DFT results

At the r2SCAN level, lithium niobate-type ZnGeO3 shows an atomic volume of 9.5 Å³/atom.
Experiment gives LaAlO3 (Pm-3m) a volume of 11.11 Å³/atom (diffraction). According to HSE06, cubic perovskite LaAlO3 has an atomic volume of 10.8 Å³/atom.
At the PET-MAD-S 1.6 (machine-learned potential) level, rhombohedral CdHgC2N4 (R-3m, #166) (superlattice with 1/1 periodicity) shows an atomic volume of 13.6 Å³/atom.
At the PET-OMAD-S (machine-learned potential) level, orthorhombic VZnAlGa (Pmm2, #25) (superlattice with 4/4 periodicity) shows an atomic volume of 14.0 Å³/atom.
According to PBEsol, TiTcNiAl (F-43m) has an atomic volume of 13.2 Å³/atom.
According to HISS, orthorhombic LaCuAu2 (Cmcm, #63) has an atomic volume of 21.9 Å³/atom.
At the MACE-MPA-0 (machine-learned potential) level, K2TiCl5 (P4/mmm) shows an atomic volume of 30.1 Å³/atom.
At the r2SCAN level, LaPdGa2Si (Imm2) shows an atomic volume of 19.0 Å³/atom.
According to r2SCAN, tetragonal NaPoSeS (I-4m2, #119) (superlattice with 1/1 periodicity) has an atomic volume of 25.4 Å³/atom.
At the PBEsol level, tetragonal Sc2HfZrN4 (P4/mmm, #123) (superlattice with 1/1 periodicity) shows an atomic volume of 11.3 Å³/atom.
According to PET-OMAD-S (machine-learned potential), MoWB (P4/nbm) (2 + 2 superlattice) has an atomic volume of 12.1 Å³/atom.
Measurements on Bi2O3 (P-421c) find a volume of 16.88 Å³/atom (diffraction). At the HSE06 level, trigonal Bi2O3 (P-3m1, #164) shows an atomic volume of 15.2 Å³/atom.
According to PBEsol, orthorhombic SrAg2Pd (Cmcm, #63) has an atomic volume of 21.3 Å³/atom.
At the r2SCAN level, monoclinic Ta2NiRh (P2/m, #10) (superlattice with 2/2 periodicity) shows an atomic volume of 15.0 Å³/atom.
According to r2SCAN, Rb2Zn2AsP (P-3m1) (2 + 2 superlattice) has an atomic volume of 27.1 Å³/atom.
At the vdW-DF3-opt2 level, hexagonal Ti2ON (P-62m, #189) (superlattice with 2/2 periodicity) shows an atomic volume of 10.4 Å³/atom.
According to MACE-MPA-0 (machine-learned potential), cubic K2InCuCl6 (Fm-3m, #225) has an atomic volume of 26.3 Å³/atom.
At the PBEsol level, hexagonal ZrPt2Ga (P63/mmc, #194) shows an atomic volume of 16.9 Å³/atom.
At the PET-OMat-S (machine-learned potential) level, tetragonal CoRuCuAl2 (P4mm, #99) (superlattice with 1/1 periodicity) shows an atomic volume of 12.6 Å³/atom.
According to PET-MAD-S 1.6 (machine-learned potential), rhombohedral Sn4SSeTe2 (R-3m, #166) has an atomic volume of 29.2 Å³/atom.
According to r2SCAN, orthorhombic ordered Mg0.5Cd0.5At2 (P2221, #17) (superlattice with 4/4 periodicity) has an atomic volume of 46.3 Å³/atom.
At the rev-vdW-DF2 level, orthorhombic TaMoS3Se (Pmc21, #26) shows an atomic volume of 19.3 Å³/atom.
At the PBEsol level, tetragonal MnCo2Al2Ga2 (P4/mmm, #123) (superlattice with 2/2 periodicity) shows an atomic volume of 12.9 Å³/atom.
At the PET-OMat-S (machine-learned potential) level, Mn2Co4AlGe (P4/mmm) (1 + 1 superlattice) shows an atomic volume of 11.6 Å³/atom.
At the PET-OMAD-S (machine-learned potential) level, orthorhombic In4AlBP2Bi4 (C222, #21) (superlattice with 1/1 periodicity) shows an atomic volume of 29.3 Å³/atom.
Experimentally, InP (F-43m) has a volume of 25.03 Å³/atom (diffraction). According to MACE-MPA-0+D3(BJ) (machine-learned potential), wurtzite InP (P63mc) has an atomic volume of 25.9 Å³/atom.
According to PBEsol, monoclinic AgPtCu2 (P2/c, #13) (superlattice with 2/2 periodicity) has an atomic volume of 13.8 Å³/atom.
According to r2SCAN, monoclinic SrNiPtGe (P2/m, #10) (superlattice with 1/1 periodicity) has an atomic volume of 20.8 Å³/atom.
At the HSE06 level, tetragonal ordered Sn0.125Ge0.125Si0.75 (I-4, #82) (superlattice with 3/3 periodicity) shows an atomic volume of 21.9 Å³/atom.
At the PBEsol level, trigonal Ru3AsP (P3m1, #156) (superlattice with 3/3 periodicity) shows an atomic volume of 14.3 Å³/atom.
According to r2SCAN, AgAuGa2S4 (P2221) (2 + 2 superlattice) has an atomic volume of 21.5 Å³/atom.
As measured, Cu (Fm-3m) has a volume of 11.79 Å³/atom (293 K, diffraction). At the PBEsol level, hexagonal Cu (P6/mmm, #191) shows an atomic volume of 11.6 Å³/atom.